Crystal; Symmetry; System; Functional; Remark; Result; observed
hexagonal Gd2O3; P-3m1, No. 164; +2.4% strain along [0001], no Poisson relaxation; PBE; -; "largest local magnetic moment (spin contribution) 6.773 μB; strain-induced change in total energy 3.541 meV/atom; uniaxial tensile stress (negative in compression) 3.650 GPa"; -
Ba2TiSnO6 (barium titanium tin oxide); Fm-3m, No. 225; -; HSE06; -; calculated direct gap Eg,dir 4.879 eV; -
ZrCl4 (zirconium chloride); P2/c, No. 13; strained +1.2% in shear between [001] and [010]; PET-MAD-S 1.6+D3(BJ) (machine-learned potential); -; "strain-induced change in total energy 0.132 meV/atom; shearing stress (τ) 0.131 GPa"; -
ordered Al0.5Sc0.25In0.25N; P2/m, No. 10; +1.6% [001] uniaxial strain; PBEsol; -; atomic volume 10.2 Å³/atom; -
Pd-Ag compound PdAg3; P-6m2, No. 187; -; LDA; -; "elastic constant C13 101.1 GPa; elastic constant C33 259.2 GPa; elastic constant C44 34.82 GPa; νH 0.361; longitudinal sound velocity vl (polycrystalline) 4.408 km s⁻¹; polycrystalline transverse sound velocity 2.055 km s⁻¹"; -
ordered MnSe0.5Te0.5; P-6m2, No. 187; -; optB88-vdW; -; formation energy from the elements -0.26 eV per atom; -
WO3; Cmcm; -3% uniaxial strain along [100], other dimensions held; r2SCAN; -; effective mass of electrons 0.34 m₀; unstrained WO3 (P21/c): electron mass = 0.9 m_e (298 K, approximate value)
ordered ZrGe0.5Si0.5O4; Pmmm, No. 47; -; PET-OMAD-S (machine-learned potential); -; atomic volume 10.9 Å³/atom; -
Cd7S3Se2Te2; Imm2, No. 44; -0.5% biaxial strain parallel to (010); PBE; -; "unit cell dimension a 4.365 Å; unit-cell parameter b 30.94 Å; cell parameter along the c axis 6.143 Å; mass per unit volume 5.189 g/cc; mean nearest-neighbour (NN) spacing 2.637 Å; minimum first-shell coordination distance d_min of S 2.570 Å"; -
ordered Cd0.5Zn0.5Se0.5Te0.5; P3m1, No. 156; +0.5% biaxial strain parallel to (0001); PBEsol; -; calculated Eg 0.00 eV; -
ZrTa7C8 (zirconium tantalum carbide); P2/m, No. 10; -; r2SCAN; -; density of electronic states g(E) within roughly 0.4 eV on either side of the Fermi level 0.301 states/eV per atom; -
AgFeHf2F11; C2/m; -; PBE+U; -; "unit cell dimension a 9.382 Å; unit-cell parameter b 6.993 Å; cell parameter along the c axis 7.781 Å; conventional unit cell angle β 115.6 deg"; -
WMo6CrN8 (tungsten molybdenum chromium nitride); Pm, No. 6; -1% biaxial strain parallel to (001); LDA; -; "density of electronic states g(E) within roughly 0.4 eV on either side of the Fermi level 0.447 states/eV per atom; strain-induced change in total energy 4.879 meV/atom; ⟨σ∥⟩ (tension positive) -8.097 GPa"; -
Hf3SiO8; Immm, No. 71; -0.75% biaxial strain parallel to (100); PBEsol; -; "orientationally averaged effective hole mass (harmonic average) 1.679 m₀; strain-induced change in total energy 1.809 meV/atom; ⟨σ∥⟩ (tension positive) -3.148 GPa"; -
WCo7; Pmm2; +1.5% biaxial strain in the (100) plane; PBE; -; "distance from cobalt to the furthest atom in its first coordination sphere 2.670 Å; lattice strain Δd/d0 of the (100) planes -1.166 %"; -
Y-Au-Tl compound YAu2Tl; Fm-3m, No. 225; -; AM05; -; formation energy from the elements -0.57 eV per atom; -
PbSi6C7; R3m; -; MACE-MPA-0 (machine-learned potential); -; formation energy from the elements 0.05 eV per atom; -
TiO2-II; Pbcn; +1% uniaxial strain along [001], other dimensions held; Buckingham (force field); without LO-TO splitting; ω_max(Γ) 833 cm^-1; unstrained TiO2 (rutile, P42/mnm): highest zone-centre phonon = 826 cm⁻¹ (Raman-active B2g mode)
Na3H6AsO7; R3, No. 146; -; MACE-MPA-0 (machine-learned potential); -; "G_VRH 20.86 GPa; Hill-averaged Young's modulus 53.55 GPa; elastic constant C11 65.39 GPa; elastic constant C12 24.74 GPa; elastic constant C13 25.80 GPa; elastic constant C33 91.64 GPa"; -
EuGe2-type CaSi2; P-3m1, No. 164; -2.25% biaxial strain parallel to (11-20); PBEsol; -; atomic volume 20.3 Å³/atom; unstrained CaSi2 (P-3m1): volume = 22.25 Å³/atom (diffraction)
ordered NaMnAs0.5Sb0.5; P4mm, No. 99; +2.4% strain along [110], no Poisson relaxation; PBE; -; calculated Eg 0.32 eV; -
yavapaiite-type BaSnP2O8; -; +2.4% [001] uniaxial strain; PBE; -; atomic volume 15.2 Å³/atom; unstrained BaSnP2O8 (C2/m): volume = 14.13 Å³/atom (293 K, diffraction)
Si3GeAs4SeO; P1, No. 1; -; mBJ; -; orientationally averaged effective hole mass (harmonic average) 0.349 m₀; -
LiAsO3; R3m, No. 160; -; r2SCAN+D3(BJ); -; orientationally averaged effective hole mass (harmonic average) 1.920 m₀; -
V2RuCoSi2 (vanadium ruthenium cobalt silicide); Pmn21, No. 31; -; r2SCAN; -; atomic volume 12.7 Å³/atom; -
Ba3TiO5 (barium titanium oxide); I4/mcm, No. 140; +0.5% biaxial strain parallel to (110); PET-OMAD-S+D3(BJ) (machine-learned potential); -; "strain-induced change in total energy 0.374 meV/atom; ⟨σ∥⟩ (tension positive) 0.692 GPa"; -
ZrSnTe4 (zirconium tin telluride); P-3m1, No. 164; -; vdW-DF-C09; -; "density of electronic states g(E) within roughly 0.2 eV on either side of the Fermi level 0.373 states/eV per atom; G_VRH 12.90 GPa; Hill-averaged Young's modulus 34.23 GPa; elastic constant C11 70.37 GPa; elastic constant C12 20.69 GPa; elastic constant C13 17.75 GPa"; -
TiZr2TaSe8; C2/m; +1.5% biaxial strain in the (100) plane; PBE+D3(BJ); -; "unit cell dimension a 24.72 Å; unit-cell parameter b 3.651 Å; cell parameter along the c axis 6.326 Å; mass per unit volume 6.276 g/cc; mean nearest-neighbour (NN) spacing 2.637 Å; minimum first-shell coordination distance d_min of Se 2.595 Å"; -
Rb2MnV2O8; P4bm; -; r2SCAN; -; largest local magnetic moment (spin contribution) 2.530 μB; -
YHfC4 (yttrium hafnium carbide); Pmmm, No. 47; +1% biaxial strain parallel to (001); PBE; -; density of electronic states g(E) within roughly 0.2 eV on either side of the Fermi level 0.206 states/eV per atom; -
PdAu2In2Sb (palladium gold indium antimonide); P-4m2, No. 115; -; r2SCAN+rVV10; doubtful: it includes the strain energy of another functional's geometry; formation energy from the elements -0.11 eV per atom; -
ordered Sn0.5Ge0.5Te; Cm, No. 8; strained +3.6% in shear between [001] and [010]; PBEsol; doubtful; distance from tin to the furthest atom in its first coordination sphere 3.282 Å; -